DFT (LDA) run on CdPbP2 (space group I-42d) finished: volume per atom = 25.7 Å^3/atom
PET-OMAD-S (machine-learned potential) run on rock salt MgSe finished: volume per atom = 20.2 Å^3/atom
PET-OMat-S (machine-learned potential) run on Mg2CdO3 (space group P-3m1) finished: volume per atom = 11.0 Å^3/atom
GFN1-xTB (tight binding) run on 3R-NbSe2 (space group No. 160), (0001) in-plane biaxial strain of -1% (remark: doubtful: it relaxed to a cell whose proportions differ from the given one's by over 8%) finished: volume per atom = 17.4 Å^3/atom [lab value: unstrained NbSe2 (R3m): volume = 21.62 Å³/atom (diffraction)]
DFT (r2SCAN) run on monoclinic SiO2 (space group No. 12) finished: volume per atom = 8.2 Å^3/atom [lab value: SiO2 (P3221): volume = 13.03 Å³/atom (diffraction)]
DFT (r2SCAN) run on monoclinic Pt3Cd2 (space group No. 12) finished: volume per atom = 16.7 Å^3/atom
DFT (r2SCAN) run on half-Heusler TaRhSn finished: volume per atom = 19.4 Å^3/atom
r²SCAN+D3(BJ)-ATM run on Ti2HfN3 (space group Immm) finished: volume per atom = 10.2 Å^3/atom